PBE+D3 predicts that double perovskite Ca2InNbO6 has a calculated minimum direct band gap of 3.66 eV.

HSEsol gives YbTe [Fm-3m] a calculated minimum direct band gap of 1.53 eV.

HSEsol predicts that Ba2YCu4O8 (Y124) has a calculated minimum direct band gap of 1.31 eV.

HSEsol gives tetragonal RbH2PO4 a calculated minimum direct band gap of 7.36 eV.

LDA gives Na2CdSnS4 [C2] a calculated minimum direct band gap of 1.81 eV.

HSE06 gives monazite-type SrSeO4 a calculated minimum direct band gap of 6.07 eV.

an optimally tuned hybrid with spin-orbit coupling predicts that orthorhombic PdSe2 [Pbca, orthorhombic] (geometry: r2SCAN) has a calculated minimum direct band gap of 1.50 eV.

BEEF-vdW gives ZnMn2O4 [I4_1/amd, tetragonal] a calculated minimum direct band gap of 1.14 eV. When it is measured, the band gap is 1.7 eV (spinel, p-type).

r2SCANh gives GdCd4O(BO3)3 [Cm] (on the r2SCAN structure) a calculated minimum direct band gap of 3.57 eV.

HSE06, corrected for spin-orbit coupling gives cubic CsPbCl3 [Pm-3m] a calculated minimum direct band gap of 1.56 eV.

B3LYP gives Zn3In2S6 [P3m1, trigonal] a calculated minimum direct band gap of 0.68 eV. When it is measured, the band gap is 2.8 eV (optical absorption).

r2SCANh gives zinc blende InP [F-43m, cubic] a calculated minimum direct band gap of 1.52 eV. When it is measured, the band gap is 1.34 eV (zincblende, 300 K, direct).